{"compound": "SnSSe", "space_group": "P3m1, #156", "system": "nanosheet, 1 layer thick", "method": "PBE0@PBE", "computed E_g^dir [eV]": 2.819}
{"compound": "chalcopyrite ZnSnP2", "method": "PBE0@PBE", "computed E_g^dir [eV]": 2.308, "lab value": "band gap 1.66 eV (chalcopyrite, at Γ)"}
{"compound": "CuInSe2(11-20) surface", "space_group": "R3m, #160", "system": "8.3 Å thick film", "method": "GGA-PBE", "computed E_g^dir [eV]": 0.268, "lab value": "bulk CuInSe2 (chalcopyrite, I-42d): band gap 1.04 eV (300 K)"}
{"compound": "MgZnO2", "space_group": "P3m1", "system": "(11-20) surface, 8.2 Å film", "method": "HSE", "computed E_g^dir [eV]": 3.699, "lab value": "MgZnO2 (alloy, P63mc): band gap 4.5 eV (film)"}